DFT results

According to hybrid DFT (HSE06), NbTa2AsB2 [Amm2, #38] (remark: doubtful: this method may have relaxed the cell to another structure than the given one) has a density of states within about 0.2 eV of the Fermi level of 0.378 states/eV per atom.

According to hybrid DFT (HSE06), ZnNa2O2 [R-3m, #166] (remark: without LO-TO splitting) has a highest zone-center phonon of 438 cm⁻¹.

At the MACE-MPA-0 (machine-learned potential) level, AgIn2Sc3Se8 [R3m, #160] shows a volume of 26.3 Å³ per atom.

According to DFT (PBEsol), AlGaPN [P3m1, #156] has a bulk modulus of 110 GPa.

At the hybrid DFT (HSE06) level, GaIn4P4Sb [Imm2, #44] (at 6 GPa) shows a volume of 24.3 Å³ per atom.

According to PET-OMat-S (machine-learned potential), In4AuPd [P4/mmm, #123] has a bulk modulus of 56 GPa.

At the DFT (r2SCAN) level, Mg3CaC8 [Immm, #71] shows a mean distance from Ca to its 2 nearest neighbours of 2.382 Å.

At the DFT (PBEsol) level, In2BaTeSe3 [C2, #5] shows a hole mass (harmonic mean over directions) of 0.783 m_e, a shear modulus (Hill average) of 15.33 GPa, a Young's modulus (Hill average) of 38.62 GPa, a highest zone-centre vibration of the computed cell of 225.7 cm⁻¹, an energy of mixing from BaIn2Te4 and BaIn2Se4 in the I422 structure of 10.49 meV/atom and a Poisson's ratio (Hill average) of 0.260.

According to DFT (PBEsol), vacancy-ordered double perovskite rubidium hexachlorostannate(IV) [Fm-3m, #225] (+2% uniaxial strain along [001]) (remark: without LO-TO splitting) has a highest zone-center phonon of 302 cm⁻¹. Experiment gives Rb2SnCl6 (Fm-3m) a highest zone-centre phonon of 318 cm⁻¹ (at room temperature, by Raman spectroscopy, on small crystals).

According to SOGGA, Zn2ZrTi [Fm-3m, #225] has a bulk modulus of 125 GPa.

According to DFT (r2SCAN), SrMgPdGe2 [I-4m2] (+1.5% shear strain between [100] and [001]) has a lowest optical phonon at the zone centre (negative if imaginary) of 85.76 cm⁻¹.

According to DFT (PBEsol), Si2Se3S [C2] has a static dielectric constant of 8.9.

According to r2SCAN+D3(BJ), AgC2N3 [Cmcm] has a formation energy of 0.36 eV per atom.

At the hybrid DFT (HSE06) level, RhSrSb [P6_3/mmc, #194] (remark: doubtful: it includes the strain energy of another functional's geometry) shows a formation energy of -0.79 eV per atom.

At the DFT (PBEsol) level, ZnB2GeO6 [R-3, #148] shows a formation energy of -2.04 eV per atom.

At the hybrid DFT (HSE06) level, Li3AuCl4 [R3m] shows a lowest optical phonon at the zone centre (negative if imaginary) of -57.27 cm⁻¹.